Calculated properties

When trigonal Mn6N (space group P-31m) is calculated with r²SCAN (remark: without LO-TO splitting), the maximum zone-center phonon frequency (no LO-TO splitting) is 668 cm^-1.
In the lab, Mg2SiO4 (Fd-3m) shows a highest zone-centre phonon of 837 cm⁻¹ (spinel, powder, micro-Raman). When spinel Mg2SiO4 is calculated with AM05 (remark: without LO-TO splitting), the maximum zone-center phonon frequency (no LO-TO splitting) is 810 cm^-1.